First-principles data

DFT-HSE06 run on Cs6O2ClBr in Cmmm, orthorhombic finished: calculated bandgap = 1.71 eV
DFT-HSE06 run on Pb3SSe2 in C2/m, monoclinic, Immm ordering finished: calculated bandgap = 0.83 eV
DFT-HSE06 run on PdCl2 in Pa-3, cubic finished: calculated bandgap = 0.00 eV
PBEsol+DMFT run on SrRuO3 in I4/mcm, tetragonal finished: calculated bandgap = 0.00 eV; vs observed: SrRuO3 (Pnma): band gap 0 eV (a metal, no gap)
optB88-vdW run on Cs2KRhF6 in Fm-3m, cubic finished: calculated bandgap = 2.09 eV
HSE06+D3 run on C5FeO5 in C2/c, at 0.5 GPa finished: calculated bandgap = 4.85 eV
DFT (LDA) run on RhRu7 in Fm-3m, on the lattice of RhCo7 finished: calculated bandgap = 0.00 eV
DFT-HSE06 run on CsNa2As in R-3m finished: calculated bandgap = 0.65 eV
vdW-DF run on Ti2Rh4Ni2B in I4/mmm, tetragonal finished: calculated bandgap = 0.00 eV
DFT (LDA) run on TaMnAl2 in P4/mmm, tetragonal, constrained to the VMnAl2 lattice finished: calculated bandgap = 0.00 eV
optPBE-vdW run on V3Rh2 in C2/c finished: calculated bandgap = 0.00 eV
OFR2 run on TaIr3 in I4/mmm, tetragonal finished: calculated bandgap = 0.00 eV
DFT-HSE06 run on TaZr2TiN2 in Amm2, orthorhombic finished: calculated bandgap = 0.00 eV
M06-SX run on AuPTe in Cm, monoclinic, [010] axis strained uniaxially by +2.4% finished: calculated bandgap = 0.00 eV
r²SCAN-L run on Nb2PtAl3 in P63/mmc, on the lattice of Nb2NiAl3 finished: calculated bandgap = 0.00 eV
DFT-HSE06 run on TiB in Pnma, orthorhombic, [100] axis strained uniaxially by +1.5% finished: calculated bandgap = 0.00 eV; vs observed: unstrained TiB (Pnma): band gap 0 eV (a metal, no gap)
vdW-DF2 run on Nb5CrMn4 in P4/mmm, tetragonal, (001) in-plane biaxial strain of -4.5% finished: calculated bandgap = 0.00 eV
HSE12 run on AlB2 in P6/mmm, hexagonal, +2% [1-100] uniaxial strain, lateral dimensions fixed finished: calculated bandgap = 0.00 eV
TASK run on Pb3Hg2Te5 in R-3m, rhombohedral finished: calculated bandgap = 0.00 eV
MS2 run on GaSn in P-6m2 finished: calculated bandgap = 0.00 eV
HISS run on Ni3InSnS2 in R-3m, rhombohedral, (0001) in-plane biaxial strain of +0.75% finished: calculated bandgap = 0.00 eV
r²SCAN+D3(BJ)+SOC run on C28H10F8Se4 in P21/c, on the lattice of C28H10F8S4 finished: calculated bandgap = 1.52 eV
DFT-PBEsol run on C4H7BrINTe2 in Cc, monoclinic, at a pressure of 6 GPa finished: calculated bandgap = 1.12 eV
PBEsol+DMFT run on TaCrFe4 in P-3m1, trigonal, constrained to the TaMoFe4 lattice finished: calculated bandgap = 0.00 eV